DFT results

crystal, symmetry, system, functional, remark, result, lab value
HfSi2O6, C222, -, RPBE, -, ΔE_f -2.7 eV atom⁻¹, -
Y2Fe2O5, Pbam, -, PBE+U, -, cell volume per atom 12 Å^3/atom, -
YAlN2, P3m1, "(0001) biaxial strain, ε = -1.6%", PET-OMAD-S (machine-learned potential), -, cell volume per atom 14 Å^3/atom, -
GaScAl2O6, R3, "(11-20) biaxial strain, ε = +1.6%", GGA-PBE, -, cell volume per atom 10 Å^3/atom, -
tetragonal InTe, I4/mcm, at 2 GPa, GGA-PBE, -, cell volume per atom 31 Å^3/atom, InTe (Fm-3m) at ambient pressure: volume 29.22 Å³/atom (diffraction)
ordered AlP0.5As0.5, R3m, -, GGA-PBE, -, theoretical direct band gap 2.230 eV, -
aluminum antimonide (AlSb), F-43m, -, GGA-PBEsol, -, total energy with respect to the P1 structure -196.5 meV per atom, -
scandium monotelluride (ScTe), P63/mmc, +3% axial strain along [0001] at fixed cross-section, r²SCAN, -, theoretical band gap E_g 0.0 eV, -
ferroelectric lithium tantalate, R3c, "(0001) biaxial strain, ε = -1.2%", SevenNet-l3i5+D3(BJ) (machine-learned potential), -, lowest optical phonon frequency at Γ (imaginary shown as negative) 137.2 cm-1, -
SrCaIrO4, I4mm, -, MACE-MPA-0 (machine-learned potential), -, lowest optical phonon frequency at Γ (imaginary shown as negative) -25.83 cm-1, -
RhCo7, C2/m, -2% uniaxial strain along [001], GGA-PBEsol, -, theoretical band gap E_g 0.0 eV, -
Zr2FePt3, R-3m, -, GGA-PBEsol, doubtful, cell volume per atom 16 Å^3/atom, -
Mg4H7F, Amm2, uniaxially strained by -1.5% along [010], GGA-PBEsol, -, cell volume per atom 10 Å^3/atom, -
Sn3GeSe4, Pm, +1% biaxial strain in the (001) plane, r²SCAN+rVV10, -, theoretical band gap E_g 0.9 eV, -
GeTiO4, P-421m, -, GGA-PBEsol, without LO-TO splitting, highest phonon wavenumber at q = 0 (without LO–TO splitting) 800 cm-1, -
TlYS2, R-3m, in the unit cell of TlBiS2, r²SCAN, -, harmonic mean of the directional hole effective masses 0.369 m_e, -
GaAlP2, Pmn21, -3% biaxial strain in the (001) plane, GGA-PBEsol, -, a 3.742 Å; unit-cell edge length b 7.483 Å; unit-cell parameter c 5.606 Å; mass per unit volume 3.356 g/cm³; avg. NN distance r_NN 2.335 Å; shortest Al–X distance (X in the first shell) 2.341 Å, -
ReSeTe, -, two-dimensional structure, GGA-PBE, doubtful, E_vac − E_F 3.5 eV, -
MgCdZn2O4, Imm2, -, PBE+D3, doubtful: the gap is so narrow that the bands may be inverted, average electron effective mass 0.18 m_e, -
Ge2C3, R3m, "(0001) biaxial strain, ε = -1.5%", r²SCAN+rVV10, -, a 2.830 Å; unit-cell parameter c 46.74 Å; mass per unit volume 5.573 g/cm³; avg. NN distance r_NN 1.765 Å; shortest Ge–X distance (X in the first shell) 1.847 Å; distance from germanium to the furthest atom in its first coordination sphere 2.500 Å, -
diindium pentatelluride (In2Te5), I4/m, -, PET-OMat-S+D3(BJ) (machine-learned potential), -, C44 13.58 GPa; ν_VRH 0.230; isotropic aggregate V_P 2.728 km s⁻¹; aggregate shear-wave velocity V_S 1.615 km s⁻¹; Debye temperature from elastic constants 165.2 K, -
Sn3GeSi2N8, Pm, at 6 GPa, PET-MAD-S 1.6 (machine-learned potential), -, cell volume per atom 13 Å^3/atom, -
CaZn3Se4, Amm2, -, GGA-PBE, without LO-TO splitting, highest phonon wavenumber at q = 0 (without LO–TO splitting) 253 cm-1, -
ordered Ge0.25Si0.75, P3m1, -, r²SCAN, -, cell volume per atom 21 Å^3/atom, -